FeB-type titanium monosilicide, (010) surface, 7.3 Å film
functional: DFT (r2SCAN)
average DOS within approximately ±0.2 eV of the Fermi level: 0.585 states/eV per atom

monoclinic Al₂AsSb (Cm, monoclinic), neutral V_Sb (site 1 of 2), 32-atom cell, from the pure elements
functional: DFT (PBE)
formation energy: 3.21 eV

monoclinic AuNi (C2/m, monoclinic), (001) surface, 8.6 Å film
functional: vdW-DF-C09
average DOS within approximately ±0.2 eV of the Fermi level: 1.313 states/eV per atom
spin polarisation near the Fermi level: -62.06 %
highest spin magnetic moment among all atomic sites: 0.504 μB

rhombohedral Sn₃Zn₂Cd₂GeO₁₂ (R3, rhombohedral)
functional: hybrid DFT (HSE06)
remark: doubtful: it includes the strain energy of another functional's geometry
mixing enthalpy with respect to R3 CdZnSn₂O₆ and R3 CdZnGe₂O₆: 10.59 meV per atom

tetragonal Zr₂As₃Se (P4mm, tetragonal)
functional: DFT (PBE)
average DOS within approximately ±0.4 eV of the Fermi level: 0.247 states/eV per atom

orthorhombic TiAl (titanium monoaluminide) (Pmmm, orthorhombic)
functional: AM05
average DOS within approximately ±0.2 eV of the Fermi level: 0.947 states/eV per atom

cubic AgYCs₂F₆ (Fm3̄m, cubic)
functional: DFT (PBE)
theoretical largest energy gap near the Fermi level: 3.360 eV
theoretical E_LUMO − E_HOMO: 3.360 eV

PbSiGe2 (P-4m2)
functional: rSCAN
average DOS within approximately ±0.4 eV of the Fermi level: 0.082 states/eV per atom

hexagonal GaInO₃ (P6₃/mmc, hexagonal)
functional: DFT (PBEsol)
lattice parameter a: 3.329 Å
cell length c: 12.06 Å
measured: a = 3.31, c = 12.039 Å (database record of J. Inorg. Nucl. Chem. 30)

MgLi₆Cl₈ Suzuki phase, neutral V_Cl (6-fold site), 30-atom cell
functional: DFT (PBEsol)
average nearest-neighbor outward relaxation at the defect site: -0.019 Å
largest displacement magnitude among host-lattice atoms: 0.028 Å

rhombohedral ZnGeN₂ (zinc germanium dinitride) (R3m, rhombohedral), Si_N (next to 1 Ge and 3 Zn), under -0.8% of biaxial strain in the (0001) plane (on the ordered crystal's own axes), 1 in 14
functional: mBJ
theoretical largest energy gap near the Fermi level: 0.730 eV
theoretical E_LUMO − E_HOMO: 0.000 eV
measured: undoped ZnGeN2 (Pna21): band gap = 3.4 eV (photoluminescence)

Ta2WCN2 (Amm2)
functional: DFT (PBE)
mean atomic volume: 11.5 A^3/atom